Crystal; Symmetry; Case; experiment; Theory; Remark; ω_max(Γ) [cm-1]
Be2Cd2Se3Te; Pm, no. 6; -; -; r²SCAN; without LO-TO splitting; 486
MgCd2HgTe4; Pm, no. 6; -; -; r²SCAN; without LO-TO splitting; 249
K3BrI2; P-3m1; -; -; r²SCAN; without LO-TO splitting; 139
Cs2GeP2; Ibam; -3.6% biaxial strain in the (100) plane; -; PET-MAD-S 1.6 (machine-learned potential); without LO-TO splitting; 370
thallium(I) hexafluoroantimonate (TlSbF6); R-3m, no. 166; +4.5% shear strain between [1-100] and [11-20]; -; r²SCAN; without LO-TO splitting; 633
MgScIrSn; F-43m; -; -; GGA-PBEsol; without LO-TO splitting; 304
LaFeMnSi2; I-4m2; -; -; MACE-MPA-0 (machine-learned potential); without LO-TO splitting; 352
Ruddlesden-Popper distrontium titanate; -; +3.6% shear strain between [110] and [001]; unstrained Sr2TiO4 (I4/mmm): highest zone-centre phonon 578 cm⁻¹ (powder, Raman); GGA-PBEsol; without LO-TO splitting; 558